Calculations on InN (space group F-43m) with PET-MAD-S 1.6 (machine-learned potential) yield a volume of 15.6 Å^3/atom. In the lab, InN (P63mc) shows a volume of 15.39 Å³/atom (diffraction).
Calculations on HfAuCuAl (space group F-43m) with MACE-MPA-0 (machine-learned potential) yield an isotropic shear modulus μ (Hill approximation) of 31.51 GPa, a VRH Young's modulus of 87.62 GPa, a C$_{11}$ of 150.3 GPa, a C$_{12}$ of 124.8 GPa, a C$_{44}$ of 56.81 GPa and a ν (Hill average) of 0.391.
With PET-OMat-S (machine-learned potential), we obtain for Ag$_{2}$SiSe$_{3}$ (space group Cmc2$_{1}$, #36) a volume of 25.5 Å^3/atom.
Calculations on In2Ga2As3Sb (space group P3m1) (-0.5% biaxial strain in the (0001) plane) with PET-OMat-S (machine-learned potential) (remark: without LO-TO splitting) yield an ω$_{max}$(Γ) of 234 1/cm.
With HSE06, we obtain for Ag$_{2}$MgGeS$_{4}$ (space group I$\bar{4}$2m, #121) a lowest optical phonon frequency at Γ (imaginary shown as negative) of 54.63 1/cm.
Calculations on CsPN2 (space group Fd-3m) with LDA yield a lowest optical phonon frequency at Γ (imaginary shown as negative) of 147.7 1/cm.
With optB86b-vdW, we obtain for Pt$_{2}$P$_{3}$N (space group P2$_{1}$, #4) (remark: doubtful: the gap is so narrow that the bands may be inverted) a harmonic average of the effective mass of holes over crystal directions of 0.240 mₑ.
With TASK, we obtain for Ba3InN3 (space group P63/m) a harmonic average of the effective mass of holes over crystal directions of 1.004 mₑ.
With r²SCAN, we obtain for Al$_{3}$InP$_{2}$As$_{2}$ (space group Cm, #8) an enthalpy of formation of -0.60 eV/atom.
With r²SCAN, we obtain for MgTa2C (space group P63/mmc) a volume of 15.6 Å^3/atom.
With MACE-MPA-0 (machine-learned potential), we obtain for NbHfSc$_{2}$Ge$_{2}$ (space group P$\bar{4}$m2, #115) (remark: without LO-TO splitting) an ω$_{max}$(Γ) of 196 1/cm.
With HSE06+BSE, we obtain for AlAs (-0.75% equibiaxial strain in (001)) a refractive index at λ = 589 nm from the Bethe–Salpeter equation of 3.396. Experimentally, unstrained AlAs (zincblende, F-43m) has a refractive index of 3.178 (300 K).
With HSE06, we obtain for SnTi$_{2}$Sr$_{3}$O$_{9}$ (space group P$\bar{3}$m1, #164) (uniaxial strain ∥ [11$\bar{2}$0]: -3.6%) a calculated electronic band gap of 4.09 eV.
Calculations on In2B5N4As3 (space group Cm) with optB86b-vdW yield a N(E) within ~0.4 eV of E$_{F}$ of 0.182 states/eV per atom.
Calculations on Al$_{2}$Ga$_{2}$As$_{3}$Sb (space group Cmm2, #35) (uniaxial strain ∥ [010]: +1%) with GFN1-xTB (tight binding) yield a lowest optical phonon frequency at Γ (imaginary shown as negative) of 38.42 1/cm.
With GGA-PBEsol, we obtain for PtTaGe (space group P2$_{1}$/m, #11) a mean bond length between the Ta site and its 12 nearest neighbours of 2.831 Å.
Calculations on GaIr$_{3}$V$_{2}$ (space group P4/mmm, #123) with MACE-MPA-0 (machine-learned potential) (remark: without LO-TO splitting) yield an ω$_{max}$(Γ) of 269 1/cm.
With r²SCAN, we obtain for ordered Sn$_{0.25}$Si$_{0.25}$Ge$_{0.5}$ (space group P3m1, #156) a N(E) within ~0.2 eV of E$_{F}$ of 0.046 states/eV per atom.
With HSE06, we obtain for Rb2LiBi (space group Cmcm) (+2% biaxial strain in the (001) plane) a lowest optical phonon frequency at Γ (imaginary shown as negative) of 39.72 1/cm.
Calculations on Al$_{4}$CuAg (space group P4/mmm, #123) with vdW-DF2 yield a N(E) within ~0.4 eV of E$_{F}$ of 0.321 states/eV per atom.
Calculations on CaC$_{2}$N$_{2}$Se$_{2}$ (space group C2/c, #15) with evGW0@r2SCAN yield a calculated smallest valence-to-conduction band gap at the same k-point of 5.712 eV.
Calculations on Ni$_{2}$YGeSb (space group I4mm, #107) with HSE06 yield a bulk elastic modulus of 116 GPa.
Calculations on MgCdS2 (space group R3m) (at 6 GPa) with r²SCAN yield a cell parameter a of 3.968 Å, a lattice parameter c of 19.42 Å, a density of 3.778 g/cm^3, a mean NN distance of 2.403 Å, a shortest center-to-vertex distance in the S coordination polyhedron of 2.373 Å and a longest S bond length in the first coordination shell of 2.479 Å.
With MS0, we obtain for K2CdThTe4 (space group P2/m) an average electron effective mass of 0.57 mₑ.
Calculations on Au2Ge2BiSb (space group Pm) (-1% uniaxial strain along [001]) with r²SCAN (remark: without LO-TO splitting) yield an ω$_{max}$(Γ) of 152 1/cm.
Calculations on MgHg2BeTe4 (space group P-4m2) with r²SCAN yield a calculated smallest valence-to-conduction band gap at the same k-point of 1.019 eV.
With MACE-MPA-0 (machine-learned potential), we obtain for CoRh$_{7}$ (space group Fm$\bar{3}$m, #225) (remark: not the ground state) a bulk elastic modulus of 276 GPa.
With r2SCAN+D3(BJ)-ATM, we obtain for SnZr$_{2}$HfO$_{8}$ (space group P$\bar{4}$2m, #111) a calculated electronic band gap of 4.44 eV.
With rVV10, we obtain for GaInSTe (space group P$\bar{3}$m1, #164) (-0.5% equibiaxial strain in (0001)) a strain-induced change in total energy of 0.318 meV atom⁻¹ and an average in-plane stress (σ$_{xx}$ + σ$_{yy}$)/2 (tensile > 0) of -0.347 GPa.
Calculations on TaWNb2C4 (space group Pmm2) with GGA-PBEsol (remark: without LO-TO splitting) yield an ω$_{max}$(Γ) of 713 1/cm.
Calculations on AgTiZr (space group P4/mmm, #123) with HSE06 yield a C$_{33}$ of 141.2 GPa, a C$_{44}$ of 74.77 GPa, a ν (Hill average) of 0.303, a polycrystalline longitudinal sound velocity of 5.015 km/s, a v$_{t}$ (polycrystal) of 2.667 km/s and an elastic-constant Debye temperature T$_{D}$ of 331.1 K.
Calculations on Cu$_{2}$GeSe$_{3}$ (space group P31m, #157) with HSE06 yield a N(E) within ~0.4 eV of E$_{F}$ of 0.273 states/eV per atom.